Calculated properties

Compound & Space group & Case & experiment & Theory & Remark & Result \\
\hline
CaInAlF6 & P312 & - & - & PET-MAD-S 1.6 (machine-learned potential) & - & arithmetic mean of the Voigt and Reuss shear moduli 7.96 GPa; VRH Young's modulus 22.28 GPa; single-crystal elastic constant C11 70.26 GPa; single-crystal elastic constant C12 58.29 GPa; single-crystal elastic constant C13 24.82 GPa; single-crystal elastic constant C33 32.03 GPa \\
Ag3Ba2LiSn4 & P-4m2, #115 & - & - & MS-PBEl & - & average volume per atom 26.6 Å^3/atom \\
HfNbSi2TaW & Amm2, #38 & - & - & SCAN+rVV10 & doubtful: it includes the strain energy of another functional's geometry & relative energy E_rel (reference: Cm ordering) 0.299 meV per atom \\
Na2YScTe4 & P2/m & - & - & WC & - & computed smallest direct gap 0.773 eV \\
Al3CeCu2 & P6/mmm, #191 & - & - & LDA+SOC & - & DOS near E_F (about ±0.2 eV) 1.417 states/eV per atom; largest atomic spin magnetic moment 0.315 Bohr magnetons; maximum absolute local orbital moment 0.317 Bohr magnetons \\
WRh2Al & P4/mmm & -2% biaxial strain in the (100) plane & - & SCAN & - & computed band gap E_g 0.00 eV \\
ordered In0.2Al0.8As0.8Sb0.2 & R3m, #160 & (0001) biaxial strain, ε = -0.5% & - & HSE06 hybrid DFT & - & lattice constant a 4.121 Å; c lattice constant 50.96 Å; theoretical density 4.282 g/cc; avg. NN distance r_NN 2.491 Å; d_min(As–first shell) 2.445 Å; maximum first-shell bond length around arsenic 2.639 Å \\
Bi2CdK2Rb2 & R-3m, #166 & - & - & SevenNet-l3i5 (machine-learned potential) & - & lowest zone-centre optic mode frequency (negative when imaginary) 18.02 cm^-1 \\
SnTe4Ti & Cmc21, #36 & - & - & HSE06 hybrid DFT & - & computed band gap E_g 0.57 eV \\
CaCd & Pnma, #62 & - & - & r2SCAN meta-GGA & - & theoretical density 4.247 g/cc; avg. NN distance r_NN 3.133 Å; lattice constant a 7.657 Å; lattice constant b 4.914 Å; c lattice constant 6.338 Å; ⟨d_NN⟩ (Cd site, 2-fold coordination) 3.023 Å \\
NbPdSi & Pnma, #62 & +2% axial strain along [100] at fixed cross-section & - & r2SCAN meta-GGA & - & computed band gap E_g 0.00 eV \\
BePb3STe3 & R3m, #160 & - & - & r2SCAN meta-GGA & - & computed smallest direct gap 1.225 eV \\
C12H16HgN2S8 & C2/m, #12 & - & - & r²SCAN+D3(BJ) & - & average volume per atom 13.6 Å^3/atom \\
Bi2Si2O7 & C2/m & +1% biaxial strain in the (001) plane & - & G0W0+BSE & - & index of refraction at 589 nm (excitons included) 2.071 \\
As2CaCo2 & I4/mmm, #139 & - & ordered moment 0.37 μB (for Co, 10 K, saturation magnetisation) & PBEsol+SOC & - & DOS near E_F (about ±0.2 eV) 0.573 states/eV per atom; largest atomic spin magnetic moment 0.594 Bohr magnetons; maximum absolute local orbital moment 0.033 Bohr magnetons \\
Ga2NbV2 & P4/mbm, #127 & - & - & DFT (PBEsol) & - & average volume per atom 14.6 Å^3/atom \\